| formula | symmetry | case | theory | remark | result | experiment |
|---|---|---|---|---|---|---|
| Ge₂PtSe₃S₃ | Cm | - | LDA | - | electron effective mass m* 0.42 mₑ | - |
| Ba5Nb4O15 | P-3m1 | - | r2SCAN | without LO-TO splitting | highest-frequency Γ mode without LO–TO splitting 849 1/cm | - |
| Nb10FeRe | I4/mmm | - | MACE-MPA-0 (machine-learned potential) | - | lowest zone-centre optic mode frequency (negative when imaginary) 73.53 1/cm | - |
| D022 VPd₃ | I4/mmm | ε_biax = -2% in the (001) plane | MACE-MPA-0 (machine-learned potential) | - | lowest zone-centre optic mode frequency (negative when imaginary) 123.7 1/cm | - |
| Ag₃AuTeSe | R3 | - | mBEEF | doubtful: it includes the strain energy of another functional's geometry | E_mix (ref. Ag₃AuSe₂ and Ag₃AuTe₂, both R32) -8.517 meV per atom | - |
| ZrVBr₆ | P3̄1m | external pressure of 1.5 GPa | r²SCAN+D3(BJ)-ATM | - | cell volume per atom 28 A^3/atom | - |
| Hg₃ZnS₃Se | P3m1 | - | Stillinger-Weber (force field) | - | cell volume per atom 24 A^3/atom | - |
| Sc₃Zr₃Ru₃CuPt₂ | Imm2 | - | rev-vdW-DF2 | doubtful: it includes the strain energy of another functional's geometry | heat of formation -0.7 eV per atom | - |
| Pt₈Ni₂ZnHg | I4/mmm | - | r2SCAN | - | lowest zone-centre optic mode frequency (negative when imaginary) 53.37 1/cm | - |
| Al₂Se₅ | I4/m | - | PET-MAD-S 1.6 (machine-learned potential) | - | C44 20.13 GPa; Poisson's ratio (Voigt–Reuss–Hill average) 0.155; polycrystalline longitudinal sound velocity 3.620 km s⁻¹; polycrystalline shear wave velocity 2.313 km s⁻¹; Debye temperature ΘD from the average sound velocity 257.7 K | - |
| ZrHf₂SSe₅ | P3m1 | at the lattice parameters of ZrPt₂SSe₅ | r²SCAN+D3(BJ) | - | lowest zone-centre optic mode frequency (negative when imaginary) 36.72 1/cm | - |
| Ca₂CoPt₃ | C2/m | - | TM | - | DOS near EF (about ±0.4 eV) 0.633 states/eV per atom; maximum atom-resolved spin moment 1.647 Bohr magnetons | - |
| Zn₂GeO₄ | Cmmm | - | MS2 | - | cell volume per atom 10 A^3/atom | Zn2GeO4 (R-3): volume = 13.41 Å³/atom (diffraction) |
| RbNaMg₂As₂ | P4mm | - | PET-OMat-S (machine-learned potential) | - | G_Hill 12.23 GPa; Hill Young's modulus EH 29.88 GPa; C11 61.44 GPa; C12 6.13 GPa; C13 11.81 GPa; C33 14.21 GPa | - |
| Mg₂Zn₂Se₃Te | R3m | - | PBEsol | - | cell volume per atom 26 A^3/atom | - |
| Rb₂KAu₃Bi₂ | R3̄m | external pressure of 3 GPa | LDA | - | calculated smallest direct gap 0.584 eV | - |